Simulation summary

zircon-type BiVO4; r²SCAN; bulk modulus: 125 GPa [experiment: BiVO4 (C2/c): bulk modulus = 150 GPa]
Bi25O24Cl27 [Cm, monoclinic]; r2SCAN+rVV10; formation energy: -1.5 eV/atom
CuBe2Cr3O12 [C2, monoclinic]; PBE; largest atomic moment: 0.54 μB; magnetisation: 0.04 T; size of the spin polarisation at Fermi level: 100 %; lead of parallel spins over the best other order: 0.0 meV per magnetic atom
LiCa2In [Cmcm]; r²SCAN; density: 2.86 g/cm³; energy above competing phases: 48 meV/atom; cohesive energy: 2.38 eV/atom; states at Fermi level: 0.77 per eV per atom
Ba2FeO4 [P2_1/c, monoclinic], double counting: following, kelvin: 600; PBEsol+DMFT at 600 K; magnetic ions' share of the states at the poorer edge of that gap: 41 %
tetragonal HfO2; r²SCAN; magnetic moment: 0.0 μB/atom
Rh2HfSi [P6_3/mmc, hexagonal]; PBE; formation energy: -0.9 eV/atom
ThCr2Si2-type SrCo2Si2; r²SCAN; density: 5.26 g/cm³; energy above competing phases: -10 meV/atom; cohesive energy: 4.57 eV/atom; states at Fermi level: 0.32 per eV per atom
dehydroxylated pyrophyllite (Al2Si4O11) [P-1]; r2SCAN+rVV10; volume: 13 Å³/atom [experiment: volume = 13.06 Å³/atom (diffraction)]
CsBiInF7 [Amm2, orthorhombic]; HSE06; magnetic moment: 0.0 μB/atom
VCrH4 [P4/mmm, tetragonal]; r²SCAN; largest atomic moment: 2.15 μB; magnetisation: 0.00 T; size of the spin polarisation at Fermi level: 0.0 %
CsKFe4O7 [F-43m, cubic]; r²SCAN; formation energy: -1.7 eV/atom